Calculated properties

vdW-DF3-opt2 gives cubic LiI a heat of formation of -1.2 eV per atom. In experiments on it, the formation enthalpy is -64.8 kcal/mol (single crystal, 298 K).
HSE06 hybrid DFT predicts that orthorhombic MnTbO₃ [Pnma] (geometry from r2SCAN with Grimme's D3 correction) (remark: on the structure from r²SCAN+D3) has an optical dielectric constant of 4.94. Experiment gives it an electronic permittivity of 5.4 (orthorhombic perovskite, single crystal, along c, fit to infrared reflectivity).
vdW-DF3-opt2 predicts that D022 VAl3 [I4/mmm] has a lattice parameter along the a axis of 3.750 angstrom and a unit-cell edge length c of 8.278 angstrom. When it is measured, a = 3.78, c = 8.322 Å (tetragonal).
revPBE predicts that cubic perovskite TiBaO₃ has an elastic stiffness coefficient c33 of 262 GPa, an elastic stiffness coefficient c44 of 115 GPa and an elastic stiffness coefficient c66 of 115 GPa. In the lab, it shows a C44 of 108 GPa (cubic, single crystal, paraelectric phase).
r2SCAN meta-GGA gives CdSb [Pbca] a bulk modulus B of 46 GPa.
revPBE+D3 predicts that aragonite-type SrCO₃ has a lattice parameter along the a axis of 6.043 angstrom, a unit-cell parameter b of 5.158 angstrom and a unit-cell edge length c of 8.463 angstrom. As measured, it has a = 6.027, b = 5.107, c = 8.414 Å (diffraction, on the paper's own axes).
r2SCAN0 gives cubic Ag₇AsS₆ [P2₁3] a calculated E_g^dir of 2.51 eV.
B3LYP gives KNb3O8 [Cmcm] a calculated bandgap of 4.4 eV. In experiments on it, the band gap is 3.7 eV (powder).
B3LYP gives cubic RbBH₄ [F-43m] a lattice parameter along the a axis of 7.082 angstrom.
r2SCAN meta-GGA gives rock-salt LiBr [Fm-3m] an ε_s of 14. In the lab, LiBr (Fm-3m) shows a static permittivity of 13.2 (single crystal, 293 K, at 1 kHz).
optB88-vdW gives MnPt [P4/mmm] a spin moment per Mn atom of 3.67 Bohr magnetons. When it is measured, the ordered moment is 4.3 μB (powder, for Mn, 295 K, neutron diffraction).
vdW-DF-cx predicts that tetragonal ZnBr₂ [I4₁/acd] has a heat of formation of -0.9 eV per atom. When it is measured, the formation enthalpy is -328.7 kJ/mol, or -1.136 eV/atom (298 K).
r2SCAN meta-GGA gives LiIO3 [P63] (remark: of the electrons alone, at long wavelengths) a RI of 1.85 and an optical birefringence of 0.130. Experimentally, it has a refractive index of 1.86 (single crystal) and a size of the birefringence of 0.1406 (α, single crystal, at 1060 nm).
optB88-vdW predicts that EuF3 [Pnma] has a magnetic moment per atom of 1.5 μB per atom.
PET-OMATPES (a learned potential that was trained on r2SCAN), at its own relaxed structure and not DFT's predicts that CaC2-type KO₂ has an average volume per atom of 17 Å3/atom. In the lab, it shows a volume of 18.16 Å³/atom (diffraction).
r2SCAN0 gives covellite CuS [P6₃/mmc] (remark: without LO-TO splitting) a highest phonon wavenumber at q = 0 (without LO–TO splitting) of 525 cm^-1. Measurements on CuS (hexagonal covellite, P63/mmc) find a highest zone-centre phonon of 474.6 cm⁻¹ (powder, nanostructure, Raman spectroscopy).
HSE06 hybrid DFT predicts that monoclinic Nb₃LiO₈ [P2₁/c] has an optical dielectric constant of 4.73.
G0W0@HSE06 predicts that orthorhombic Bi₂Sr₂O₅ [Pnma] (single point on the r2SCAN geometry) has a calculated E_g^dir of 4.30 eV.
B3LYP predicts that monoclinic Ti₅BaO₁₁ [P2₁/c] (remark: of the electrons alone, at long wavelengths) has a RI of 2.23 and an optical birefringence of 0.0640.
an optimally tuned hybrid with spin-orbit coupling gives Cu2CdSiS4 [Pmn21] (on the r2SCAN structure) a calculated E_g^dir of 2.61 eV. As measured, it has a band gap of 2.45 eV (orthorhombic).
PBE0 gives Sb2O3 [Fd-3m] a calculated bandgap of 5.2 eV. Experiment gives it a band gap of 4.2 eV (senarmontite).
vdW-DF-cx predicts that rock-salt ThN has a lattice parameter along the a axis of 5.138 angstrom. In the lab, ThN (Fm-3m) shows a = 5.158 Å (NaCl-type, 298 K, recommended average).
vdW-DF2 predicts that cubic WAg₂O₄ has a lattice parameter along the a axis of 9.667 angstrom. Experiment gives it a = 9.335 Å (powder X-ray diffraction).
LC-ωPBE gives magnetoplumbite (Fe₁₂PbO₁₉) (structure optimized with r2SCAN+U) a calculated bandgap of 8.1 eV. In experiments on Fe12PbO19 (P63/mmc), the band gap is 2.3 eV (n-type electrode).